DFT results

[PET-OMat-S (machine-learned potential)] Mo1 Re2 Ti1 (Fm-3m), (110) plane strained biaxially by -1% (remark: without LO-TO splitting): highest phonon wavenumber at q = 0 (without LO–TO splitting) = 287 1/cm
[PBEsol] Co1 Cr1 Te2 (P-3m1): formation energy = -0.03 eV atom⁻¹
[WC] Al1 As3 In6 P4 (R3m): average volume per atom = 26.2 Å3/atom
[PBE] ZrNb3O8 (Cm), on the lattice of ZrTi3O8: mean distance to the closest neighbouring atom = 1.922 Å
[PBEsol] Mg2GeO2Se2 (Cm), -4.5% uniaxial strain along [010], other dimensions held: mean distance to the closest neighbouring atom = 1.994 Å, d_min(Mg–first shell) = 1.883 Å, longest Mg–neighbour distance in the first coordination sphere = 2.106 Å
[GLLB-SC] Cd1 Te2 Zn1 (P3m1): calculated band-gap energy = 1.32 eV
[PET-OMat-S (machine-learned potential)] As1 Bi1 Ga1 In1 (P3m1), (11-20) plane strained biaxially by +2%: average volume per atom = 32.5 Å3/atom
[PBEsol] K1 Li1 N2 Sn1 (P-4m2): average volume per atom = 17.0 Å3/atom
[rSCAN] B2 NiAl: compression modulus = 176 GPa [measured: bulk modulus = 158 GPa]
[SevenNet-0 (machine-learned potential)] CrMoCN (R3m): average volume per atom = 9.8 Å3/atom
[PBE] S1 Se1 Sn1, freestanding sheet (remark: doubtful): electron effective mass m* = 0.33 m₀
[revTPSS] Sr3HfZr2O9 (P4/mmm), -1% uniaxial strain along [001] (remark: doubtful): mh* (harmonic average over directions) = 1.222 m₀
[LDA] TaMoS2Se2 (P-6m2): average volume per atom = 18.9 Å3/atom
[r2SCAN] O5 Sn1 W1 (I4mm), at 3 gigapascals: calculated band-gap energy = 2.68 eV
[PET-MAD-S 1.6 (machine-learned potential)] BaSrTi2O6 (P4/mmm), +1% uniaxial strain along [001]: average volume per atom = 12.4 Å3/atom
[PBE+U+D3(BJ)] WMoO4 (P-6m2) (remark: doubtful): isotropic shear modulus μ (Hill approximation) = 56.66 GPa, VRH Young's modulus = 144.0 GPa, elastic stiffness coefficient c11 = 493.7 GPa, elastic stiffness coefficient c12 = 173.2 GPa, elastic stiffness coefficient c13 = 9.70 GPa, elastic stiffness coefficient c33 = 56.11 GPa